Formula & Space group & Theory & Remark & Result & observed \\
\hline
AlIn$_3$O$_6$ & R3, #146 & SevenNet-l3i5 (machine-learned potential) & - & single-crystal elastic constant C44 66.83 GPa; Hill-averaged Poisson ratio 0.310; polycrystalline longitudinal sound velocity 6.325 km/s; speed of sound (shear waves, polycrystal) 3.322 km/s; θ$_D$ from elastic constants 483.7 K & - \\
Co$_4$SiGe$_3$ & R3, #146 & PET-OMat-S (machine-learned potential) & - & single-crystal elastic constant C44 70.96 GPa & - \\
ZrWTiC$_2$ & R3m, #160 & PET-OMat-S (machine-learned potential) & - & single-crystal elastic constant C44 103.7 GPa; Hill-averaged Poisson ratio 0.264; polycrystalline longitudinal sound velocity 6.392 km/s; speed of sound (shear waves, polycrystal) 3.618 km/s; θ$_D$ from elastic constants 510.8 K & - \\
FePd & R$\bar{3}$m, #166 & EAM (force field) & not the ground state & single-crystal elastic constant C44 44.89 GPa; highest phonon frequency at q = 0 for the cell used in the calculation 251.1 cm^-1; Hill-averaged Poisson ratio 0.352; polycrystalline longitudinal sound velocity 4.742 km/s; speed of sound (shear waves, polycrystal) 2.263 km/s; θ$_D$ from elastic constants 318.9 K & - \\
InB$_2$P$_3$ & R3, #146 & PET-MAD-S 1.6 (machine-learned potential) & - & single-crystal elastic constant C44 53.66 GPa; Hill-averaged Poisson ratio 0.243; Vickers hardness predicted by an empirical model 8.610 GPa; polycrystalline longitudinal sound velocity 6.513 km/s; speed of sound (shear waves, polycrystal) 3.793 km/s; θ$_D$ from elastic constants 497.0 K & - \\
Cr2AlNbS6 & R3 & PET-OMat-S (machine-learned potential) & - & single-crystal elastic constant C44 51.84 GPa; Hill-averaged Poisson ratio 0.233; polycrystalline longitudinal sound velocity 5.954 km/s; speed of sound (shear waves, polycrystal) 3.515 km/s; θ$_D$ from elastic constants 442.9 K & - \\
Te & P3$_1$21, #152 & PET-MAD-S 1.6 (machine-learned potential) & - & single-crystal elastic constant C44 22.65 GPa; Hill-averaged Poisson ratio 0.302; polycrystalline longitudinal sound velocity 2.216 km/s; speed of sound (shear waves, polycrystal) 1.179 km/s; θ$_D$ from elastic constants 118.2 K & C44 = 31.4 GPa (trigonal, single crystal), Poisson's ratio = 0.33 (hexagonal), longitudinal speed of sound = 2610 m/s, transverse speed of sound = 1.41 km/s (polycrystal, 98% dense, ultrasonic pulse-echo), Debye temperature = 153 K (low temperature limit) \\
SnTh$_2$ & I4/mcm, #140 & PET-MAD-S 1.6 (machine-learned potential) & - & single-crystal elastic constant C44 41.54 GPa; Hill-averaged Poisson ratio 0.321; polycrystalline longitudinal sound velocity 3.046 km/s; speed of sound (shear waves, polycrystal) 1.562 km/s; θ$_D$ from elastic constants 166.8 K & - \\
InLiTe$_2$ & P$\bar{4}$m2, #115 & PET-OMat-S (machine-learned potential) & - & single-crystal elastic constant C44 9.76 GPa & - \\
Au$_3$RbSe$_2$ & P$\bar{3}$m1, #164 & MACE-MPA-0 (machine-learned potential) & - & single-crystal elastic constant C44 7.43 GPa; Hill-averaged Poisson ratio 0.319; polycrystalline longitudinal sound velocity 1.371 km/s; speed of sound (shear waves, polycrystal) 0.707 km/s; θ$_D$ from elastic constants 74.46 K & - \\
AlGa$_2$InS$_6$ & R3, #146 & SevenNet-l3i5 (machine-learned potential) & - & single-crystal elastic constant C44 8.26 GPa; Hill-averaged Poisson ratio 0.399; polycrystalline longitudinal sound velocity 4.863 km/s; speed of sound (shear waves, polycrystal) 1.991 km/s; θ$_D$ from elastic constants 249.2 K & - \\
InGa$_5$As$_6$ & P3m1, #156 & DFT-PBEsol & - & single-crystal elastic constant C44 33.20 GPa; Hill-averaged Poisson ratio 0.264; Vickers hardness predicted by an empirical model 5.590 GPa; polycrystalline longitudinal sound velocity 4.671 km/s; speed of sound (shear waves, polycrystal) 2.644 km/s; θ$_D$ from elastic constants 304.1 K & - \\